Computed values

With r2SCAN+U, we obtain for NaFeS2O8 [#12] (remark: without LO-TO splitting) a highest phonon wavenumber at q = 0 (without LO–TO splitting) of 1302 cm^-1.
Calculations on CoZnON [#129] with r²SCAN (remark: without LO-TO splitting) yield a highest phonon wavenumber at q = 0 (without LO–TO splitting) of 722 cm^-1.
With r2SCAN+rVV10, we obtain for In2Au2Se3S [#5] (remark: without LO-TO splitting) a highest phonon wavenumber at q = 0 (without LO–TO splitting) of 337 cm^-1.
With r²SCAN, we obtain for copper iron indium selenide (CuFe2InSe4) [#121] (remark: without LO-TO splitting) a highest phonon wavenumber at q = 0 (without LO–TO splitting) of 225 cm^-1.
Calculations on LiCdCoF6 [C2/c] with r2SCAN+U (remark: has imaginary modes; without LO-TO splitting) yield a highest phonon wavenumber at q = 0 (without LO–TO splitting) of 594 cm^-1.
With r²SCAN, we obtain for strontium gallium niobium oxide (Sr2GaNbO6) [#87] (remark: without LO-TO splitting) a highest phonon wavenumber at q = 0 (without LO–TO splitting) of 835 cm^-1.
With r2SCAN+U, we obtain for brownmillerite AlMnSr2O5 (remark: without LO-TO splitting) a highest phonon wavenumber at q = 0 (without LO–TO splitting) of 813 cm^-1.
With r²SCAN, we obtain for TiZrCa2Si2O10 [#2] (remark: without LO-TO splitting) a highest phonon wavenumber at q = 0 (without LO–TO splitting) of 986 cm^-1.
Calculations on CaInVF6 [P312] with r2SCAN+U (remark: without LO-TO splitting) yield a highest phonon wavenumber at q = 0 (without LO–TO splitting) of 499 cm^-1.
With r²SCAN, we obtain for Ba3BO7P [#186] (remark: without LO-TO splitting) a highest phonon wavenumber at q = 0 (without LO–TO splitting) of 1196 cm^-1.
Calculations on Cd2SeS [P-4m2] with r2SCAN+rVV10 (remark: without LO-TO splitting) yield a highest phonon wavenumber at q = 0 (without LO–TO splitting) of 254 cm^-1.
With r2SCAN+U, we obtain for Y2TiVO6 [P21/c] (remark: without LO-TO splitting) a highest phonon wavenumber at q = 0 (without LO–TO splitting) of 654 cm^-1.
Calculations on CaCoF6 [R-3] with r2SCAN+U (remark: without LO-TO splitting) yield a highest phonon wavenumber at q = 0 (without LO–TO splitting) of 623 cm^-1.
With r²SCAN, we obtain for rhombohedral AlPrO3 (remark: without LO-TO splitting) a highest phonon wavenumber at q = 0 (without LO–TO splitting) of 770 cm^-1.
With r²SCAN, we obtain for VZn2IO7 [#7] (remark: without LO-TO splitting) a highest phonon wavenumber at q = 0 (without LO–TO splitting) of 939 cm^-1.
Calculations on FeTe [Cmme] with r2SCAN+rVV10 (remark: without LO-TO splitting) yield a highest phonon wavenumber at q = 0 (without LO–TO splitting) of 254 cm^-1.
When FeLuO3 (Pnma) is measured, the highest zone-centre phonon is 654 cm⁻¹ (Raman scattering). Calculations on orthorhombic FeLuO3 [#62] with r2SCAN+U (remark: without LO-TO splitting) yield a highest phonon wavenumber at q = 0 (without LO–TO splitting) of 650 cm^-1.
Experimentally, SiC (3-layer polytype, F-43m) has a highest zone-centre phonon of 795 cm⁻¹ (Raman). Calculations on 21H-SiC with r²SCAN (remark: without LO-TO splitting) yield a highest phonon wavenumber at q = 0 (without LO–TO splitting) of 973 cm^-1.
With r²SCAN, we obtain for BiBaSbO6 [#163] (remark: without LO-TO splitting) a highest phonon wavenumber at q = 0 (without LO–TO splitting) of 640 cm^-1.
With r2SCAN+rVV10, we obtain for ErO2H2Cl [#11] (remark: without LO-TO splitting) a highest phonon wavenumber at q = 0 (without LO–TO splitting) of 3695 cm^-1.
Calculations on copper rhodium fluoride (CuRhF5) [#15] with r2SCAN+rVV10 (remark: has imaginary modes; without LO-TO splitting) yield a highest phonon wavenumber at q = 0 (without LO–TO splitting) of 581 cm^-1.
With r2SCAN+rVV10, we obtain for RbCuCl3 [C2/c] (remark: without LO-TO splitting) a highest phonon wavenumber at q = 0 (without LO–TO splitting) of 302 cm^-1.
Calculations on indium gallium nitride (InGa3N4) [#215] with r²SCAN (remark: without LO-TO splitting) yield a highest phonon wavenumber at q = 0 (without LO–TO splitting) of 671 cm^-1.
With r2SCAN+rVV10, we obtain for CuSbS3 [R-3] (remark: without LO-TO splitting) a highest phonon wavenumber at q = 0 (without LO–TO splitting) of 341 cm^-1.
With r²SCAN, we obtain for ZnAl2GeN4 [I-42m] (remark: without LO-TO splitting) a highest phonon wavenumber at q = 0 (without LO–TO splitting) of 747 cm^-1.
With r2SCAN+U, we obtain for manganese fluoride (Mn7F16) [#148] (remark: without LO-TO splitting) a highest phonon wavenumber at q = 0 (without LO–TO splitting) of 581 cm^-1.
With r²SCAN, we obtain for copper rhodium fluoride (CuRhF6) [#148] (remark: without LO-TO splitting) a highest phonon wavenumber at q = 0 (without LO–TO splitting) of 550 cm^-1.
Calculations on Ba2LaNbO6 [R-3] with r²SCAN (remark: without LO-TO splitting) yield a highest phonon wavenumber at q = 0 (without LO–TO splitting) of 765 cm^-1.
With r2SCAN+U, we obtain for potassium sodium iron oxide (KNa2FeO3) [#62] (remark: without LO-TO splitting) a highest phonon wavenumber at q = 0 (without LO–TO splitting) of 726 cm^-1.
Calculations on sodium niobium oxide (NaNb3O8) [#59] with r²SCAN (remark: without LO-TO splitting) yield a highest phonon wavenumber at q = 0 (without LO–TO splitting) of 992 cm^-1.
With r2SCAN+rVV10, we obtain for Co(CH4N2S)2(SCN)2 [#2] (remark: without LO-TO splitting) a highest phonon wavenumber at q = 0 (without LO–TO splitting) of 3538 cm^-1.
Calculations on Ca2Ga2GeO7 [P21] with r²SCAN (remark: without LO-TO splitting) yield a highest phonon wavenumber at q = 0 (without LO–TO splitting) of 840 cm^-1.